First-principles data

Calculations on RbLiTa2O6 (R32) (at 5 GPa) with PBEsol yield a theoretical direct gap Eg,dir of 2.433 eV.
Calculations on ordered Ge0.5Si0.5O2 (Cmmm) with HSE06 yield a theoretical direct gap Eg,dir of 5.457 eV.
With PBE, we obtain for willemite-II Si3N4 (I-43d) (remark: doubtful: it includes the strain energy of another functional's geometry) an energy difference ΔE with respect to the P63/m phase of 94.13 meV atom⁻¹.
Calculations on ZnPb3O4 (P4mm) with revPBE+D3(BJ) yield an average volume per atom of 18.0 Å3/atom.
With PBE, we obtain for B2 AgF (-2% biaxial strain in the (001) plane) an average volume per atom of 13.8 Å3/atom. When unstrained AgF (Fm-3m) is measured, the volume is 14.89 Å³/atom (diffraction).
With PBE, we obtain for Co2NiSi6 (P-3m1) (+1.2% uniaxial strain along [0001]) a mean density of states in a window of roughly ±0.2 eV centred on EF of 0.235 states/eV per atom, an elastic strain energy of 1.460 meV atom⁻¹ and a uniaxial stress (+ tensile, − compressive) of 3.354 GPa.
Calculations on SrTaNb2O6 (Amm2) with PBE (remark: doubtful) yield a mean density of states in a window of roughly ±0.2 eV centred on EF of 0.312 states/eV per atom.
Calculations on ordered Sn0.1Si0.4Ge0.5 (I-4m2) with PET-OMAD-S (machine-learned potential) yield an average volume per atom of 22.5 Å3/atom.
With PET-OMat-S (machine-learned potential), we obtain for CrTiNbN3 (P3m1) (+2% biaxial strain in the (11-20) plane, other dimensions held) an elastic strain energy of 12.69 meV atom⁻¹ and an average of the two in-plane principal stresses (tension taken as positive) of 10.14 GPa.
With rev-vdW-DF2, we obtain for CrFeCl4 (Cm) (+2.4% biaxial strain in the (001) plane) an average volume per atom of 21.7 Å3/atom.
Calculations on ordered AlP0.5Sb0.5 (P-4m2) with HSE06 yield a theoretical band gap Eg of 1.23 eV.
With PBEsol, we obtain for MoN (P63/mmc) (+2% biaxial strain in the (0001) plane, other dimensions held) an average distance from each atom to its closest neighbor of 2.169 Å, a min. Mo–1NN distance of 2.154 Å and a maximum distance from Mo to its first-shell neighbors of 2.214 Å.